HSE06 hybrid DFT predicts that orthorhombic tantalum manganese platinum carbide TaMn<sub>4</sub>PtC<sub>2</sub> [Immm] (remark: doubtful: it relaxed to a cell whose proportions differ from the given one's by over 8%) has a calculated band gap of 0.00 eV.

PET-OMat-S (machine-learned potential) predicts that Sc2GeO5 [C2/c] (-1% uniaxial strain along [010]) has a volume of 13.0 Å³/atom. In the lab, unstrained Sc2GeO5 (C2/c) shows a volume of 12.69 Å³/atom (diffraction).

MACE-MPA-0 (machine-learned potential) gives tetragonal intermetallic Ti<sub>4</sub>MoCu<sub>3</sub> [P4/mmm] a formation energy of -0.10 eV/atom.

r2SCAN meta-GGA gives rhombohedral CdIn<sub>4</sub>P<sub>4</sub>S [R3m] ((0001) biaxial strain, ε = -1%) a calculated band gap of 0.94 eV.

DFT (PBEsol) predicts that cubic sodium lead tantalum oxide NaPb<sub>4</sub>Ta<sub>3</sub>O<sub>12</sub> [Im-3m] has a lowest optical phonon at the zone centre (negative if imaginary) of -215.5 cm⁻¹, a mean electronic relative permittivity of 6.874, a long-wavelength refractive index (mean over directions) of 2.622 and a birefringence (extraordinary less ordinary index) of 0.000.

HSE06 hybrid DFT predicts that monoclinic sodium yttrium bismuth oxide Na<sub>2</sub>YBiO<sub>4</sub> [P2/m] has a mean electron effective mass of 0.47 m_e.

MS-PBEl predicts that monoclinic intermetallic W<sub>2</sub>MoCo<sub>2</sub>Ni<sub>7</sub> [C2/m] has a calculated band gap of 0.00 eV.

r2SCAN meta-GGA gives cubic manganese copper telluride Mn<sub>4</sub>CuTe<sub>8</sub> [F-43m] a bulk modulus of 39 GPa.

rigid-ion Morse (force field) gives titanite-type CaGe<sub>2</sub>O<sub>5</sub> [C2/c] (at 12 GPa) a volume of 10.9 Å³/atom. In the lab, CaGe2O5 (P1) at ambient pressure shows a volume of 11.28 Å³/atom (diffraction).

MACE-MPA-0 (machine-learned potential) gives monoclinic BiO<sub>2</sub>TeY [P2<sub>1</sub>/m] a bulk modulus of 58 GPa.

r2SCAN meta-GGA gives trigonal intermetallic V<sub>2</sub>Ru [P-3m1] an elastic constant C33 of 379.0 GPa, an elastic constant C44 of 142.2 GPa, a Poisson's ratio (Hill average) of 0.302, a longitudinal speed of sound in a polycrystal of 6.920 km/s, a transverse speed of sound in a polycrystal of 3.683 km/s and an elastic Debye temperature of 518.6 K.

TM gives trigonal vanadium molybdenum oxide V<sub>2</sub>MoO<sub>6</sub> [P-31m] ((0001) biaxial strain, ε = +3.6%) a net magnetic moment of 0.44 μB/atom.

DFT (PBEsol) predicts that D022 Ni<sub>3</sub>V [I4/mmm] has a density of states within about 0.2 eV of the Fermi level of 0.659 states/eV per atom and a mean Fermi velocity of 2.751 10⁵ m/s.

GFN1-xTB (tight binding) gives Sn2C9Si5 [R3m] (remark: doubtful: it relaxed to a cell whose proportions differ from the given one's by over 8%) a density of states within about 0.4 eV of the Fermi level of 0.202 states/eV per atom.

DFT (PBEsol) predicts that InAl3As2P2 [Pm] (on the lattice of GaAl3As2P2) has a mean electron effective mass of 0.31 m_e.

MS0 predicts that hexagonal neptunium trichloride [P6<sub>3</sub>/m] (+1% [0001] uniaxial strain) (remark: doubtful: the run may have ended in a false, metastable or unconverged electronic or spin state) has a calculated band gap of 0.00 eV.

DFT-LDA gives cubic C<sub>4</sub>H<sub>12</sub>Br<sub>4</sub>FeAs [F-43m] a largest spin moment on one atom of 3.622 μB.

r2SCAN meta-GGA gives Y2ScZn6Al6 [Fmmm] (-1.2% uniaxial strain along [001]) a longest distance from Y to its first shell of neighbours of 3.415 Å and a mean transverse strain of 0.245 %.

r2SCAN+rVV10 predicts that cubic uranium trisilicide [Pm-3m] ((001) biaxial strain, ε = +1.5%) has a volume of 16.3 Å³/atom. When unstrained USi3 (Pm-3m) is measured, the volume is 16.36 Å³/atom (diffraction).

rVV10 predicts that triclinic C<sub>20</sub>H<sub>16</sub>Br<sub>2</sub> [P-1] ((001) biaxial strain, ε = +0.75%) has an energy relative to the unstrained cell of 0.074 meV/atom, a mean in-plane stress, positive in tension of 0.136 GPa and a hole mass (harmonic mean over directions) of 3.894 m_e.

CHGNet 0.3.0 (machine-learned potential) gives hexagonal La2O2S [P-3m1] (-2% uniaxial strain along [1-100]) an energy relative to the unstrained cell of 1.533 meV/atom and a uniaxial stress, positive in tension of -1.220 GPa.

DFT-LDA predicts that hexagonal CCsFO<sub>3</sub>Sr [P-6m2] ((11-20) biaxial strain, ε = -1%) has a calculated band gap of 4.22 eV.

HSE06 hybrid DFT predicts that ZrTi4Co [P4/mmm] has a formation energy of -0.11 eV/atom.

HSE06 hybrid DFT predicts that cubic gold silicide Au<sub>3</sub>Si [Pm-3m] has a bulk modulus of 134 GPa.